{"formula": "ThCr2Si2-type Co2SrP2", "xc": "r2SCAN", "remark": "the magnetic order is undecided", "magnetic moment per atom [Bohr magnetons per atom]": 0.22}
{"formula": "MoMnBr6", "sg": "R3, rhombohedral", "xc": "r²SCAN+U+rVV10", "magnetic moment per atom [Bohr magnetons per atom]": 0.88}
{"formula": "CoCs5Cl6F2", "sg": "P4/mmm, tetragonal", "xc": "r2SCAN", "magnetic moment per atom [Bohr magnetons per atom]": 0.00}
{"formula": "β-FeNaO2", "xc": "PBE+U", "magnetic moment per atom [Bohr magnetons per atom]": 0.00, "observed": "FeNaO2 (R-3m): saturation moment per atom 1.25 μB (in a saturating field, pulsed-field magnetization to 25 T)"}
{"formula": "K2Pt3Se4", "sg": "Fmmm", "xc": "r2SCAN", "magnetic moment per atom [Bohr magnetons per atom]": 0.00}
{"formula": "rock-salt YSb", "xc": "r²SCAN+rVV10", "magnetic moment per atom [Bohr magnetons per atom]": 0.00}
{"formula": "Li3TlO3", "sg": "P-31m", "xc": "HSE06", "magnetic moment per atom [Bohr magnetons per atom]": 0.00}
{"formula": "NaSiBO4", "sg": "Pc, monoclinic", "xc": "PBE", "magnetic moment per atom [Bohr magnetons per atom]": 0.00}